With DFT-r2SCAN, we obtain for Mg₂Si (#225) (-1.2% [001] uniaxial strain) a V/N of 21.0 Å3/atom. Measurements on unstrained Mg2Si (Fm-3m) find a volume of 21.22 Å³/atom (diffraction).

With r2SCAN+rVV10, we obtain for alpha-ZrSi a V/N of 17.6 Å3/atom. As measured, it has a volume of 17.41 Å³/atom (diffraction).

Calculations on RuRh₂Pt (#119) with DFT (LDA) yield a V/N of 13.6 Å3/atom.

With DFT-HSE06, we obtain for Fr4Br3I (Cmmm) a V/N of 55.1 Å3/atom.

Calculations on orthorhombic CdP₂ ((001) in-plane biaxial strain of -2.4%) with DFT-PBEsol yield a V/N of 22.3 Å3/atom. Measurements on unstrained CdP2 (Pna21) find a volume of 23.07 Å³/atom (diffraction).

Calculations on BeHg₃S₄ (#121) ((001) in-plane biaxial strain of -0.5%) with DFT-HSE06 yield a V/N of 22.2 Å3/atom.

Calculations on Sr₂AlO₃H (#107) with DFT-r2SCAN yield a V/N of 12.9 Å3/atom.

Calculations on BaNb₂O₆ (#12) with DFT-PBEsol yield a V/N of 15.5 Å3/atom. Experiment gives BaNb2O6 (P21/c) a volume of 13.86 Å³/atom (diffraction).